Computed values

β-silicon nitride (P6_3/m) (+1.2% uniaxial strain along [1-100]) was studied in PBEsol, where its calculated smallest direct gap equals 4.406 eV. Experimentally, unstrained Si3N4 (c (cubic), Fd-3m) has a band gap of 4.8 eV.
rhombohedral sodium hexafluoroarsenate was studied in PBE0, where its calculated smallest direct gap equals 7.796 eV.
Within PBE, Li2SbNbO6 (Amm2) is found to have a calculated smallest direct gap of 1.537 eV.
ZrSiO4 (Cmmm) was studied in r2SCAN, where its calculated smallest direct gap equals 1.977 eV.
AlInN2 (P3m1) (at 20 GPa) was studied in HSE06@PBE, where its calculated smallest direct gap equals 2.381 eV. When Al0.5In0.5N (alloy, wurtzite, P63mc) is measured, the optical gap is 2.56 eV (film, sputtered on sapphire, degenerate n-type 10^20-10^21 cm-3, Burstein-Moss shifted).
2H-silicon carbide (-1.2% uniaxial strain along [1-100]) was studied in PBE, where its calculated smallest direct gap equals 3.966 eV. In the lab, unstrained SiC (cubic, F-43m) shows a smallest direct gap of 6.0 eV (300 K).
Within LDA, GaBiO3 (R3c) (-1.5% biaxial strain in the (0001) plane) is found to have a calculated smallest direct gap of 3.219 eV.
monoclinic lithium sulfate (-0.75% uniaxial strain along [010]) was studied in r2SCAN, where its calculated smallest direct gap equals 6.968 eV.
α-NaOH (Cmcm) (at 6 GPa) was studied in GLLB-SC, where its calculated smallest direct gap equals 7.790 eV.
K2AgAlCl6 (Fm-3m) (+0.8% biaxial strain in the (001) plane) was studied in HSE06, where its calculated smallest direct gap equals 3.635 eV.
Within PBE, Hf2SnPbO6 (P4/mmm) (at 9 GPa) is found to have a calculated smallest direct gap of 2.036 eV.
MoSeTe (P-6m2) (-2.25% biaxial strain in the (0001) plane, other dimensions held) was studied in PBE+D3(BJ), where its calculated smallest direct gap equals 0.839 eV.
Within r2SCAN+D3(BJ), Sn2SSe3 (P-3m1) (+1% biaxial strain in the (0001) plane, other dimensions held) is found to have a calculated smallest direct gap of 1.312 eV.
Within GW (G0W0 from PBE), ScInCu2O4 (P-3m1) is found to have a calculated smallest direct gap of 2.001 eV.
Within HSE06@PBE, a nanosheet of WSSe is found to have a calculated smallest direct gap of 2.150 eV.
cubic perovskite lead titanate (started as Pm-3m) was studied in HSEsol, where its calculated smallest direct gap equals 2.701 eV.
Ga2InN3 (R3) was studied in mBJ, where its calculated smallest direct gap equals 1.982 eV.
Within HSE06@PBE, tantalum dioxyfluoride (TaO2F) (P4/mmm) (-3.6% uniaxial strain along [001], other dimensions held) is found to have a calculated smallest direct gap of 4.309 eV. When unstrained TaO2F (Pm-3m) is measured, the optical gap is 4.1 eV (powder, diffuse reflectance).
Within r2SCAN+rVV10, Al2SeS (R3m) is found to have a calculated smallest direct gap of 2.818 eV.
Within PBE0, Al4AsSb3 (Cm) (+0.75% biaxial strain in the (010) plane) is found to have a calculated smallest direct gap of 2.052 eV.
orthorhombic tridymite (silica) (C222_1) (-1.2% uniaxial strain along [100]) was studied in HSE06@PBE, where its calculated smallest direct gap equals 7.380 eV. In experiments on unstrained SiO2 (P42/mnm), the optical gap is 8.75 eV (single crystal, 290 K, optical absorption threshold).
Al5BN6 (P3m1) (at 5 GPa) was studied in PBE0@PBE, where its calculated smallest direct gap equals 6.464 eV.
hexagonal lanthanum oxide (P-3m1) (+1% biaxial strain in the (0001) plane) was studied in GW (G0W0 from PBE), where its calculated smallest direct gap equals 5.603 eV. In the lab, La2O3 (C-form, Ia-3) shows an optical gap of 5.6 eV (film, onset of strong absorption, UV absorption edge).
InGa5N6 (R3) was studied in r2SCAN, where its calculated smallest direct gap equals 1.748 eV.
Within PW91, Mg2STe (P3m1) is found to have a calculated smallest direct gap of 1.493 eV.
Within mBJ, ScGaSi2O7 (C2) is found to have a calculated smallest direct gap of 5.856 eV.
SnTiBa2O6 (P4mm) (-2% biaxial strain in the (001) plane) was studied in PBEsol, where its calculated smallest direct gap equals 2.946 eV.
Within r2SCAN, In2Ga2SSe3 (P3m1) (+1.5% biaxial strain in the (0001) plane) is found to have a calculated smallest direct gap of 0.709 eV.
lead zirconate (PbZrO3) (Pm-3m) was studied in SCAN, where its calculated smallest direct gap equals 2.747 eV.
Li2GeWO6 (P4/m) was studied in PBE+U, where its calculated smallest direct gap equals 2.115 eV.
CdI2-type nickel dioxide was studied in HSE06, where its calculated smallest direct gap equals 2.551 eV.
Pb5GeS4Se2 (C2/m) was studied in rSCAN, where its calculated smallest direct gap equals 0.610 eV.